Computed values

CsKZn₂SbP in C2/m, #12 by DFT (PBEsol) => V/N 29.2 Å³/atom
CaZrIr2 in P4/mmm, (110) surface, 6.8 Å film by DFT-LDA => near-Fermi-level density of states (DOS, window half-width ≈ 0.2 eV) 0.676 states/eV per atom
YMnGe in P4/nmm, (101) surface, 10.3 Å film by DFT (PBEsol) => surface energy γ 1.62 J/m2
Mg₃Ir₂RhSn₃ in P-62m, #189, neutral antisite Rh on the Ir sublattice (RhIr), 27-atom cell, from the pure elements by optB88-vdW (remark: doubtful: it includes the strain energy of another functional's geometry) => formation enthalpy -0.27 eV
β-Gd₂Mo₃O₁₂ in P-42₁m, #113 by SCAN+rVV10 (remark: doubtful: it includes the strain energy of another functional's geometry) => E_form -2.74 eV per atom
V3SiC in Cmcm by DFT-LDA => near-Fermi-level density of states (DOS, window half-width ≈ 0.2 eV) 0.618 states/eV per atom
Mn2FeGa in P4/mmm, neutral Mn-on-Ga antisite, 32-atom cell, from the pure elements by DFT (PBEsol) (remark: doubtful) => formation enthalpy 0.46 eV
Ir₂NiO₆ in P4₂/mnm, #136, (001) slab, 4.6 Å film by BEEF-vdW (remark: doubtful) => magnetic moment per atom 0.22 μB/atom
Rb₃CoH₆ in Fm-3m, #225 by MACE-MPA-0 (machine-learned potential) => bulk modulus K 25 GPa
BaSn₂O₃ in C2/c, #15, (110) slab, 15.0 Å film by MACE-MPA-0 (machine-learned potential) => surface energy γ 0.30 J/m2
Li2BaMnV2O8 in P-3, neutral O vacancy (5-fold site), 42-atom cell, from the pure elements by r²SCAN+rVV10 (remark: doubtful: it includes the strain energy of another functional's geometry) => formation enthalpy 5.64 eV
MgZrZn₂ in P4/mmm, #123, (110) slab, 4.4 Å film by DFT-LDA (remark: doubtful: it includes the strain energy of another functional's geometry) => surface energy γ 1.54 J/m2
Ag₂Cu₇ in Immm, #71, (110) slab, 4.2 Å film by DFT (PBEsol) => surface energy γ 1.44 J/m2
Zr₄P₃S in R-3m, #166, neutral antisite P on the S sublattice (PS), 32-atom cell by OFR2 => near-Fermi-level density of states (DOS, window half-width ≈ 0.4 eV) 0.453 states/eV per atom
Zr3GaN in Cmcm, (110) surface, 12.9 Å film by DFT (PBEsol) => surface energy γ 2.26 J/m2
Na2SVO4F3 in P-1, neutral Na vacancy (next to 2 F and 5 O), 44-atom cell by r2SCAN meta-GGA => total spin moment m_s of the cell 7 Bohr magnetons, largest single-site spin moment (m_max) 1.510 Bohr magnetons
Ta₂W₅ in R-3m, #166 by MACE-MPA-0 (machine-learned potential) => bulk modulus K 338 GPa
Pb₅SSe₃Te in I4mm, #107, (100) slab, 6.5 Å film by BLYP => calculated band-gap energy 0.61 eV
FeGa₃ in P4₂/mnm, #136, Te at the Ga position (TeGa) (3-fold site), 1 in 24 by DFT-LDA (remark: doubtful: the moment doesn't fit the electron count, so bands are partly filled on this k-mesh) => calculated widest DOS gap near the Fermi level E_F 0.205 eV, calculated E_gap (HOMO-LUMO) 0.000 eV
TaMoS3Se in P3m1, neutral Mo-on-S antisite (site 3 of 6), 36-atom cell by r²SCAN-L => near-Fermi-level density of states (DOS, window half-width ≈ 0.4 eV) 0.396 states/eV per atom
La₂YIn₃Se₆ in C2/m, #12 by r2SCAN meta-GGA => V/N 30.8 Å³/atom
SrZrTeO₆ in P312, #149, neutral Li in an interstitial position (Liᵢ), 27-atom cell, from the pure elements by HSE06 hybrid DFT (remark: doubtful: it includes the strain energy of another functional's geometry) => formation enthalpy -0.82 eV
K₂N₂Cl in C2/m, #12, (010) slab, 12.6 Å film by HSE06 hybrid DFT => E_vac − E_F 1.51 eV
Hf₃Te₂ in I4/mmm, #139, Sc at the Hf position (ScHf) (10-fold site), 1 in 15 by optB88-vdW => near-Fermi-level density of states (DOS, window half-width ≈ 0.4 eV) 0.650 states/eV per atom
FrLiMgTe₂ in I-4m2, #119 by HISS => calculated band-gap energy 3.44 eV
Sn₂WMo₂S₁₀ in P1, #1, Bi at the Sn position (BiSn), 1 in 4 by r2SCAN meta-GGA (remark: doubtful: it includes the strain energy of another functional's geometry) => substitution energy 0.61 eV
Zn3V2O8 in R-3m by HSE06 hybrid DFT => calculated band-gap energy 4.53 eV [experimental value: Zn3V2O8 (Cmce): band gap = 2.96 eV (powder, UV-vis absorption edge with integrating sphere)]
Tl2CdGeS4 in I-42m, (001) surface, 6.5 Å film by DFT-LDA => electron affinity 5.56 eV
Sc₆AsS₅ in C2/m, #12 by r2SCAN meta-GGA => a-axis length 6.437 Å, unit-cell parameter b 11.14 Å, lattice constant c 6.441 Å, angle between the a and c axes of the conventional cell 109.5 deg
Sr₃Ir₂Ga₄ in C2/m, #12 by DFT (PBEsol) => lowest optical phonon frequency at Γ (imaginary shown as negative) 46.40 cm^-1
CaNi₃O₄ in Pm-3n, #223, neutral Ca vacancy (VCa), 32-atom cell by PBEsol+DMFT => max. long-lived d moment (PM state) 1.389 Bohr magnetons, largest instantaneous d-shell moment m_inst 1.670 Bohr magnetons
2H-CdI₂, 2D sheet, 1 layer by rev-vdW-DF2 => cleavage energy E_cl 0.21 J/m2